crystal; space group; system; functional; calculated bandgap [eV]; experimental value
Mo₂Se₃Te; P3m1; uniaxial strain ε = -1.2% along [112̄0]; LDA; 0.53; Mo2Se3Te (alloy, P63/mmc): optical gap 1.42 eV (1 layer, photoluminescence peak)
AlCuAgPt; Pmmm; uniaxial strain ε = -1% along [010]; optB88-vdW; 0.00; -
Al₂SeS; P6̄m2; lattice parameters set to Ga₂SeS values; r2SCAN; 1.40; -
TiC; P6₃mc; -; PBE0; 1.11; -
SnGeS₄; P3̄m1; -; rVV10; 0.41; -
stannite Cu2CdSnSe4; I-42m; -; PBEsol+D3(BJ); 0.00; band gap 0.89 eV (tetragonal)
Cu₂Co; I4/mmm; biaxially strained by +2% in the (110) plane; PBEsol; 0.00; -
W6CoPt; P4/mmm; -; BLYP; 0.00; -
ZnPdTi₂; P4/mmm; biaxially strained by -1% in the (001) plane; PBEsol; 0.00; -
HfRbCsF₆; P3m1; -; RPBE; 7.43; -
SnZn₂GeO₆; R3; -4.5% (0001) biaxial strain, out-of-plane dimension fixed; PBE; 1.80; -
MgO; Pm3̄n; -; HSE06@PBE; 4.50; MgO (phase not stated): band gap 7.8 eV (bulk value, approximate)
Al2TeSe; R3m; -; PBEsol0; 2.19; -
galena (PbS); Fm-3m; +2.4% uniaxial strain along [001], other dimensions held; PBE; 0.37; unstrained PbS (Fm-3m): band gap 0.4 eV (bulk)
BAlN₂; P3m1; -; HSE06@PBE; 5.26; -
Ti₂SnPb₃O₉; Cm; -; PBE0; 4.28; -